Calculated properties

Crystal	Space group	System	Functional	Result	expt.
Sc₂O₃	R3m	-	PBEsol0	calculated minimum direct energy gap 5.989 eV	Sc2O3 (Ia-3): band gap 6.0 eV (approximate)
CuCdZn₂O₄	Pm	-	optB88-vdW	formation energy -1.36 eV atom⁻¹	-
LaRu₃Si₂	P6/mmm	(0001) biaxial strain, ε = +4.5%	DFT-PBEsol	unit-cell parameter a 5.862 Å; mass density 8.379 g/cm³	unstrained LaRu3Si2 (P6/mmm): a = 5.676, c = 3.558 Å (powder XRD at room temperature)
IrCo3	P-6m2	-	PET-OMat-S (machine-learned potential)	V/N 12.1 Å³ per atom	-